Task: estimate the rigid-ion Morse (force field) result for Mg2SiGeO6 (Cm, monoclinic).
Answer: atomic volume 9.9 Å^3/atom

Task: estimate the DFT (PBE) result for rutile (TiO2) (under biaxial strain of +1.2% in the (110) plane).
Answer: hole conductivity effective mass (directional harmonic mean) 3.301 mₑ, strain-induced change in total energy 5.141 meV/atom and average in-plane stress (tensile positive) 6.421 GPa
In experiments on unstrained TiO2 (anatase, I41/amd), the hole mass is 0.8 m_e.

Task: estimate the SCAN result for NbRh (Pmma, orthorhombic).
Answer: density of electronic states g(E) within roughly 0.2 eV on either side of the Fermi level 0.896 states/eV per atom and average vF 4.287 10⁵ m/s

Task: estimate the optB86b-vdW result for Ni (P63/mmc, hexagonal) (ISPIN = 1).
Answer: DOS at the Fermi level 3.881 states/eV per atom and average vF 1.220 10⁵ m/s

Q: What does CHGNet 0.3.0+D3(BJ) (machine-learned potential) give for orthorhombic SiSe2 (under biaxial strain of -1.5% in the (001) plane)?
A: The atomic volume is 25.3 Å^3/atom.
Measurements on unstrained SiSe2 (Ibam) find a volume of 28.28 Å³/atom (diffraction).

Q: What does DFT (PBEsol) give for ordered PdTe0.5Se1.5 (P21, monoclinic) (under biaxial strain of +2.4% in the (010) plane)?
A: The density of electronic states g(E) within roughly 0.4 eV on either side of the Fermi level is 0.552 states/eV per atom, the strain-induced change in total energy is 6.811 meV/atom and the average in-plane stress (tensile positive) is 2.293 GPa.

Q: What does r2SCAN meta-GGA give for PbSi5N8 (R-3m) (+1.5% biaxial strain in the (0001) plane)?
A: The minimum optical phonon frequency ω_min at the Γ point (imaginary modes negative) is 125.1 cm-1 and the mean high-frequency relative permittivity is 5.851.

Task: estimate the r2SCAN+D3(BJ) result for Hf2ZrTiS2Se6 (Cm, monoclinic) (ε_biax = +1.5% in the (100) plane, all other strains zero).
Answer: strain-induced change in total energy 4.764 meV/atom and average in-plane stress (tensile positive) 2.217 GPa

Q: What does HSE06@PBE give for Cd4ZnTe5 (Imm2) (-4.5% biaxial strain in the (001) plane)?
A: The computed Eg is 1.28 eV.
When Cd0.8Zn0.2Te (alloy, F-43m) is measured, the optical gap is 1.57 eV (300 K, transmission cut-on energy, optical transmission).

Task: estimate the DFT (PBEsol) result for YAl3B2N6 (P3m1) (on the lattice of InAl3B2N6).
Answer: average electron effective mass 1.45 mₑ

Task: estimate the PBEsol+U result for a two-dimensional crystal of CuCl2 (remark: doubtful: it relaxed to a cell whose proportions differ from the given one's by over 8%).
Answer: ionization energy 7.03 eV

Task: estimate the DFT (PBEsol) result for Nb (Im-3m).
Answer: density of electronic states g(E) within roughly 0.2 eV on either side of the Fermi level 1.468 states/eV per atom, average vF 5.767 10⁵ m/s, arithmetic mean of the Voigt and Reuss shear moduli 30.59 GPa, E_VRH 86.93 GPa, C11 264.6 GPa and C12 142.5 GPa
In experiments on Nb (Im-3m), the shear modulus is 38 GPa (bcc), the Young's modulus is 103 GPa, the C11 is 252.7 GPa (bcc, single crystal) and the C12 is 139 GPa (bcc, single crystal).

Task: estimate the DFT (PBEsol) result for C2Si3 (Imm2, orthorhombic).
Answer: density of electronic states g(E) within roughly 0.2 eV on either side of the Fermi level 0.311 states/eV per atom

Q: What does DFT (PBE) give for Mn2AuZn (P4/mmm) (+0.75% uniaxial strain along [110]) (remark: not the ground state)?
A: The density of electronic states g(E) within roughly 0.2 eV on either side of the Fermi level is 0.617 states/eV per atom, the average vF is 4.382 10⁵ m/s, the spin polarization ratio near the Fermi energy is -44.31 %, the highest spin moment of any atom is 3.675 μ_B, the strain-induced change in total energy is 0.344 meV/atom and the uniaxial stress (+ tensile, − compressive) is 0.780 GPa.

Q: What does PBE+U give for NaNiNO4 (Pnma, orthorhombic)?
A: The atomic volume is 13.0 Å^3/atom.

Q: What does WC give for SrAuMnAs2 (I-4m2, tetragonal)?
A: The magnetic moment per atom is 0.80 Bohr magnetons per atom.

Task: estimate the DFT (PBEsol) result for Nb3V3S8 (Pm, monoclinic) (under biaxial strain of +2.4% in the (100) plane).
Answer: computed Eg 0.00 eV

Q: What does DFT (PBE) give for LiSnSb (Cmc21, orthorhombic)?
A: The density of electronic states g(E) within roughly 0.2 eV on either side of the Fermi level is 0.288 states/eV per atom.

Q: What does LDA+U give for R-phase BiFeO3 (pressure: 20 GPa)?
A: The magnetic moment per atom is 0.00 Bohr magnetons per atom.
In experiments on BiFeO3 (perovskite), the saturation moment per atom is 0.01 μB (in a saturating field, 5 K, weak ferromagnetism of canted antiferromagnet, epitaxial film, SQUID magnetometry).

Q: What does WC give for ordered Sn0.25Si0.75O2 (C2/m, monoclinic)?
A: The atomic volume is 9.0 Å^3/atom.

Task: estimate the HSE06 hybrid DFT result for MgNiFe4O8 (R3m, rhombohedral) (remark: not the ground state).
Answer: computed Eg 2.40 eV
Experimentally, MgNiFe4O8 (alloy, Fd-3m) has a band gap of 1.85 eV (nanostructure, diffuse reflectance).

Q: What does WC give for HfTi3O8 (Cmmm)?
A: The hole conductivity effective mass (directional harmonic mean) is 2.517 mₑ.

Q: What does HSE06@PBE give for ordered CdTe0.5Se0.5 (P-4m2, tetragonal) (ε_biax = -3.6% in the (110) plane, all other strains zero)?
A: The computed smallest direct gap is 1.272 eV.

Task: estimate the DFT (PBEsol) result for Mo6CaS8 (R-3) (+0.8% uniaxial strain along [0001]).
Answer: atomic volume 17.8 Å^3/atom